Calculated properties

Task: estimate the GW (G0W0@r2SCAN) result for Rb2TeO2F4 in I4/m (-2.25% uniaxial strain along [100]).
Answer: calculated lowest direct bandgap 7.478 eV and median optical transition energy E$_{med}$ 17.57 eV

Task: estimate the PET-OMat-S+D3(BJ) (machine-learned potential) result for monoclinic SnZrBr$_{6}$ in C2/m.
Answer: min. optical phonon freq. at Γ (imag. as negative) 30.54 1/cm

Q: What does r2SCAN+SOC give for Hf2Nb2WC5 in R3m (-0.8% biaxial strain in the (0001) plane)?
A: The calculated band gap is 0.00 eV.

Experimentally, CaAgBi (P63mc) at ambient pressure has a = 4.802, c = 7.826 Å (powder XRD).
Task: estimate the r²SCAN result for CaAgBi in P63mc (at 6 GPa).
Answer: length of lattice vector a 4.727 Å, cell parameter along the c axis 7.473 Å, ρ 8.198 g/cm³, avg. NN distance r$_{NN}$ 2.904 Å, smallest first-neighbour distance of bismuth 2.825 Å and first-shell Bi bond distance (max.) 3.456 Å

Task: estimate the PBEsol result for tetragonal VPd in P4/mmm (in the VAu lattice).
Answer: DOS near E$_{F}$ (about ±0.4 eV) 1.131 states/eV per atom

Q: What does LDA give for tetragonal Fe$_{3}$Au$_{2}$ in P4/mmm (in the Fe$_{3}$Ni$_{2}$ lattice)?
A: The DOS near E$_{F}$ (about ±0.2 eV) is 1.069 states/eV per atom, the spin polarization ratio near the Fermi energy is -27.18 % and the maximum atom-resolved spin moment is 2.330 μB.

Task: estimate the PBEsol result for rhombohedral Ca$_{2}$SnBiO$_{6}$ in R3.
Answer: formation energy -2.11 eV/atom

Q: What does LDA give for rhombohedral CBrAs in R3m?
A: The formation energy is 1.07 eV/atom.

Task: estimate the rev-vdW-DF2 result for orthorhombic InAlSe$_{3}$ in Cmc2$_{1}$ (+3% (010) biaxial strain).
Answer: volume per atom 26.9 Å³/atom

Q: What does MACE-MPA-0 (machine-learned potential) give for rhombohedral NbZr$_{3}$SnO$_{10}$ in R3m?
A: The c$_{44}$ is 112.5 GPa, the ν$_{H}$ is 0.312, the longitudinal acoustic velocity (polycrystalline average) is 6.585 km/s, the speed of sound (shear waves, polycrystal) is 3.444 km/s and the θ$_{D}$ from elastic constants is 507.2 K.

Q: What does EV93 give for Cs3InF4 in R3m?
A: The calculated band gap is 3.59 eV.

Q: What does r2SCAN-L give for KNp2S6 in Immm?
A: The DOS near E$_{F}$ (about ±0.2 eV) is 0.728 states/eV per atom, the spin polarization ratio near the Fermi energy is 99.72 % and the maximum atom-resolved spin moment is 3.446 μB.

As measured, NaCl (Fm-3m) has a volume of 22.43 Å³/atom (298 K, diffraction).
Task: estimate the r²SCAN result for rock-salt NaCl in Fm-3m.
Answer: volume per atom 21.6 Å³/atom

Q: What does PET-MAD-S 1.6 (machine-learned potential) give for monoclinic HgScAlSe$_{2}$Te$_{2}$ in C2?
A: The formation energy is -0.84 eV/atom.

Task: estimate the HSE06+BSE result for monoclinic Sr$_{2}$LuSbO$_{6}$ in C2/m (remark: doubtful).
Answer: E$_{b}$ (lowest direct exciton) 0.670 eV

As measured, SnGeS3 (P21/c) has a volume of 24.47 Å³/atom (diffraction).
Task: estimate the r2SCAN+rVV10 result for trigonal SnGeS$_{3}$ in P$\bar{3}$1m.
Answer: volume per atom 22.9 Å³/atom